First-principles data

BaSrGe2O6 (No. 123); DFT-PBE; ΔH_f -2.05 eV/atom
zinc-blende HgSe; Stillinger-Weber (force field); G_Hill 18.81 GPa; VRH Young's modulus 50.32 GPa; second-order elastic constant C11 70.47 GPa; second-order elastic constant C12 42.16 GPa; second-order elastic constant C44 22.76 GPa; ν_H 0.338; vs measured: shear modulus 14.8 GPa (isotropic average of measured elastic constants), C11 62.2 GPa (zinc blende, 292 K, ultrasound), C12 43.1 GPa (single crystal, 298 K), C44 22 GPa (cubic), Poisson's ratio 0.361 (isotropic average of measured elastic constants)